| Compound | Space group | Case | experiment | Method | Remark | Maximum local spin moment [Bohr magnetons] |
|---|---|---|---|---|---|---|
| AsNiO4 | I41md | - | - | WC | - | 0.812 |
| In4GaN5 | R3m | neutral N vacancy (site 3 of 5), 30-atom cell | - | HSE06 | doubtful | 0.061 |
| MnSn4Te5 | I4 | (1 1 0) slab, 20.7-Å-thick slab | - | r2SCAN | not the ground state | 4.579 |
| europium(II) molybdate | C2/c | - | - | r2SCAN | - | 6.349 |
| CrSbS3 | Pnma | - | ordered moment = 2.37 μB (for Cr, neutron powder diffraction) | r2SCAN+rVV10 | - | 2.893 |
| Gd3CoAlS7 | P63 | - | - | PBEsol | - | 6.925 |
| InMn2O6Ta | R3 | - | - | r2SCAN+rVV10 | - | 4.294 |
| Cl6CrCsV | P312 | - | - | BLYP+U | - | 3.028 |